Computed values

AlCu (P4/mmm)
functional: HSE03
remark: doubtful: this method may have relaxed the cell to another structure than the given one
V/N: 13.5 Å3/atom
experiment: AlCu (C2/m): volume = 14.03 Å³/atom (diffraction)

CoCrTa2 (Fm-3m)
functional: PBEsol
DOS within ~0.2 eV of EF: 0.692 states/eV per atom
average Fermi velocity: 3.324 10⁵ m/s
spin polarisation in the vicinity of the Fermi level: 49.12 %
Hill-averaged shear modulus GH: 89.08 GPa
polycrystalline Young's modulus (Hill): 237.6 GPa
c11: 375.1 GPa